[DD-RSH-CAM] barium carbonate in Pmmn, point defect O_{i} (remark: further charges may be stable): trap level Et − Ev (0/-) = 3.74 eV, trap depth Ec − Et (0/-) = 5.06 eV, trap level Et − Ev (-/2-) = 3.87 eV, trap depth Ec − Et (-/2-) = 4.92 eV
[r2SCAN] cubic BAs in F-43m, C on As's site next to C on As's site: binding energy of the complex (positive = bound) for (C_{As}–C_{As})²⁻ formed from C_{As}⁻ + C_{As}⁻ = -0.70 eV
[r2SCAN+rVV10 with HSE06 band edges] ZnTe in F-43m, Zr on Zn's site (remark: further charges may be stable): trap level Et − Ev (2+/+) = 0.68 eV, trap depth Ec − Et (2+/+) = 1.64 eV, trap level Et − Ev (+/0) = 1.32 eV, trap depth Ec − Et (+/0) = 1.00 eV
[r2SCAN+rVV10 with HSE06 band edges] Ba2SrAs4 in Fdd2, Si on As's site, site 16b at 0.08 0 0.01, in the growth that favours it most: midgap formation energy = 1.63 eV
[r2SCAN] gadolinium zinc oxide Gd2ZnO4 in C2/m, Gd_Zn + Zn_Gd antisite pair, charge: 0: energy cost of swapping two nearby atoms = 1.98 eV
[r2SCAN with HSE06 band edges] Ti3W(PO4)6 in R3, Ti vacancy, site 3a at 0 0 0.22 (remark: further charges may be stable): emission FWHM at 300 K for hole capture in charge state -2 = 0.55 eV
[r2SCAN+rVV10] Pb3Pa2Se8 in C2/m, Pa and Pb on each other's sites, charge: 0: energy cost of swapping two nearby atoms = 0.04 eV
[r2SCAN] neodymium platinum boride NdPt2B in P6_222, (10-11) face, top layer Nd, then NdPt and, on the other side, top layer NdPt, then Pt: average surface energy of the two slab faces = 1.62 J m⁻², average tensile surface stress (τ11 + τ22)/2 = 1.8 N/m
[r2SCAN+rVV10 with HSE06 band edges] CdInAsS in R3m, point defect H_{i}, at the chemical potential limit most favorable to the defect: midgap formation energy = 1.34 eV
[DD-RSH-CAM] silver cadmium indium selenide AgCdInSe3 in Cm, point defect In_{Cd}: trap level Et − Ev (+/0) = 1.08 eV, trap depth Ec − Et (+/0) = 0.01 eV
[r2SCAN] calcium chromium nitride Ca3CrN3 in Cmcm, (001) face, top layer Ca3CrN3, then Ca3CrN3, from the bulk band edges: VBM depth below vacuum = 3.1 eV
[r2SCAN with HSE06 band edges] wurtzite AlN in P63mc, Ru on Al's site: unpaired-spin count for q = +3 = 2, unpaired-spin count for q = +2 = 1, unpaired-spin count for q = +1 = 0.00, unpaired-spin count for q = 0 = 1, unpaired-spin count for q = -1 = 2, unpaired-spin count for q = -2 = 3
[r2SCAN] Ba-Cu-In compound BaCuIn2 in Cmcm, point defect Va_{Ba}⁰, Ba-rich conditions: formation energy E_f = 2.6 eV
[r2SCAN+rVV10] chromium tantalum telluride Cr2TaTe6 in C2/m: layer exfoliation energy = 20.3 meV/Å², per-atom exfoliation energy = 83 meV per atom, exfoliation energy relative to a lower-energy bulk stacking = 22.6 meV/Å², N(EF) of the monolayer = 0.26 per eV per atom, Φ_monolayer = 5.18 eV
[r2SCAN] CaPdIn2 in Cmcm, (010) surface, ending in Ca over 2 In: specific surface energy = 0.8 J m⁻²
[r2SCAN with HSE06 band edges] Sr7Hf(BO3)6 in R-3, interstitial H: trap level Et − Ev (+/-) = 3.55 eV, trap depth Ec − Et (+/-) = 2.58 eV
[r2SCAN] W6Fe7 mu phase, (10-11) face, top layer a half layer of Fe, then 2 Fe: atom-projected moment m of the Fe atoms closest to the surface = 3.05 μ_B
[r2SCAN] RuGa3 in P42/mnm, (001) surface, ending in half a plane of Ga over RuGa, from the bulk band edges: electron affinity χ = 3.9 eV
[r2SCAN with HSE06 band edges] OsSbSe in P2_1/c, point defect Br_{Se} (remark: further charges may be stable): emission FWHM at 300 K for hole capture in charge state 0 = 0.25 eV
[r2SCAN+rVV10] vacancy-ordered double perovskite cesium hexabromotellurate(IV) in Fm-3m, (331) face, top layer 2 Br (out of CsBr3), then CsBr (out of CsBr3) and Te: specific surface energy = 0.2 J m⁻²
[r2SCAN+rVV10 with HSE06 band edges] Hg3CdS4 in Pmn21, Li on Hg's site, site 2a at 0 0.17 0, in the growth that favours it most: energy of formation for net charge +1 with the electron chemical potential at the VBM = 0.90 eV, energy of formation for net charge 0 with the electron chemical potential at the VBM = 0.79 eV, energy of formation for net charge -1 with the electron chemical potential at the VBM = 0.82 eV
[r2SCAN with HSE06 band edges] delta-strontium metasilicate, point defect Si_{i}, at the chemical potential limit most favorable to the defect: energy of formation for net charge -2 with the electron chemical potential at the VBM = 14.74 eV
[r2SCAN with HSE06 band edges] AgAuO2 in P21/c, F on O's site: trap level Et − Ev (+/0) = 1.13 eV, trap depth Ec − Et (+/0) = 0.68 eV, trap level Et − Ev (0/-) = 1.27 eV, trap depth Ec − Et (0/-) = 0.54 eV
[HSE06] h-boron nitride in P6_3/mmc, point defect Si_{i}: zero-phonon line for electron capture in charge state +1 = 2.86 eV, relaxation energy E_rel (electron capture, initial charge +1) = 1.54 eV, PL band maximum ħω_max for radiative capture of a CBM electron in charge state +1 = 1.32 eV, PL band width W(300 K) for electron capture by the +1 state = 0.78 eV
[r2SCAN] disilicon dinitride oxide in Cmc2_1, B_{Si}–P_{Si} complex (remark: some electrons of B_Si–P_Si(-4) may be the host's own; B_Si–P_Si(-4) may not be converged; the host may rearrange around B_Si–P_Si(-4); some electrons of P_Si(-3) may be the host's own): binding energy of the complex (positive = bound) for (B_{Si}–P_{Si})⁴⁻ formed from B_{Si}⁻ + P_{Si}³⁻ = -1.22 eV
[r2SCAN+rVV10 with HSE06 band edges] WO(P2O7) in C2/m, point defect C_{O}, on the 8j site with fractional coordinates 0.11, 0.26, 0.11 (remark: further charges may be stable): trap level Et − Ev (4+/2+) = 2.19 eV, trap depth Ec − Et (4+/2+) = 1.40 eV, trap level Et − Ev (2+/+) = 2.22 eV, trap depth Ec − Et (2+/+) = 1.38 eV, trap level Et − Ev (+/0) = 2.33 eV, trap depth Ec − Et (+/0) = 1.27 eV
[HSE06] alpha-quartz SiO2 in P3221, Ga on Si's site next to N on O's site: trap level Et − Ev (+/0) = 1.86 eV, trap depth Ec − Et (+/0) = 5.92 eV, trap level Et − Ev (0/-) = 2.95 eV, trap depth Ec − Et (0/-) = 4.83 eV, trap level Et − Ev (-/2-) = 5.44 eV, trap depth Ec − Et (-/2-) = 2.35 eV
[r2SCAN] niobium aluminum carbide Nb4AlC3 in P6_3/mmc, dilute limit of Sb doping (remark: it replaces Al): solution energy referenced to the solute chemical potential at saturation = 0.62 eV, relaxation volume ΔV_rel = 3.8 Å³ per solute atom
[r2SCAN] thortveitite-type YPS: average volume per atom = 13 Å³/atom; vs observed: volume 12.92 Å³/atom (280 K, diffraction)
[HSE06] Ca2GaNbO6 in C2/m, (111) surface, ending in half a plane of O over half a plane of O and O, from the bulk band edges: VBM depth below vacuum = 7.9 eV
[r2SCAN with HSE06 band edges] calcium lanthanum niobium oxide Ca2LaNbO6 in R3, point defect Va_{O}, 9b (0.07 0.67 0.28), allowed μi giving the lowest defect E_form (remark: further charges may be stable): midgap formation energy = -0.31 eV
[r2SCAN+rVV10 with HSE06 band edges] stannic iodate in P-1, point defect H_{i}, chemical potential limit: equilibrium with host decomposition phases (remark: further charges may be stable): energy of formation for net charge +1 with the electron chemical potential at the VBM = -1.10 eV, energy of formation for net charge 0 with the electron chemical potential at the VBM = 1.71 eV, energy of formation for net charge -1 with the electron chemical potential at the VBM = 4.45 eV